Formula, Space group, Case, Theory, Result, lab value
Al1 B1 In2 N4, Cm, -, GGA-PBE, average distance from the B site to its 4 nearest neighbors 1.770 angstrom, -
ordered Ta0.5Nb0.5C, R-3m, under biaxial strain of +0.75% in the (0001) plane, PET-MAD-S 1.6 (machine-learned potential), elastic strain energy 1.266 meV/atom; average of the two in-plane principal stresses (tension taken as positive) 2.452 GPa, -
Ta1 W1, Cmmm, -, EAM (force field), cell volume per atom 16.8 Å3/atom, -
ScAu2, I4/mmm, -, SevenNet-0 (machine-learned potential), cell volume per atom 18.8 Å3/atom, -
B2 S2 Te1, I41md, -, GW (G0W0@PBE), calculated band gap 2.82 eV, -
Mn5FeSn2, Amm2, "+2.4% biaxial strain in the (010) plane, other dimensions held", r²SCAN, magnetic moment per atom 2.36 μ_B/atom, -
Al1 O3 Y1, R32, external pressure of 4 GPa, GGA-PBEsol, cell volume per atom 11.1 Å3/atom, Al1 O3 Y1 (P63/mmc) at ambient pressure: volume = 12.34 Å³/atom (diffraction)
Ga1 In1 P1 Sb1, R3m, under biaxial strain of +1.5% in the (0001) plane, GGA-PBEsol, cell volume per atom 27.5 Å3/atom, -
cuprite Cu2O, -, external pressure of 2 GPa, r²SCAN, a-axis lattice constant 4.236 angstrom; ρ 6.252 g/cm3; average nearest-neighbor distance 1.834 angstrom; shortest Cu nearest-neighbour distance 1.834 angstrom; largest Cu–ligand distance in the first coordination shell 1.834 angstrom; volume strain ε_V -1.520 %, "Cu2O (cubic, Pn-3m) at ambient pressure: a = 4.27 Å (300 K); Cu2O (cuprite, Pn-3m) at ambient pressure: density = 6.104 g/cm³ (299 K)"
Ir2 Mg1 Sn1, Fm-3m, -, LAK, "near-Fermi-level density of states (DOS, window half-width ≈ 0.2 eV) 0.379 states/eV per atom; average Fermi velocity 3.660 10⁵ m/s", -
As1 Au1 Li2 Te4, P-42m, -, SevenNet-l3i5 (machine-learned potential), formation energy from the elements -0.34 eV per atom, -
Pb1 S2 Zn1, P-6m2, -, rVV10, a-axis lattice constant 3.931 angstrom; c-axis length 16.94 angstrom; ρ 4.934 g/cm3; average nearest-neighbor distance 2.497 angstrom, -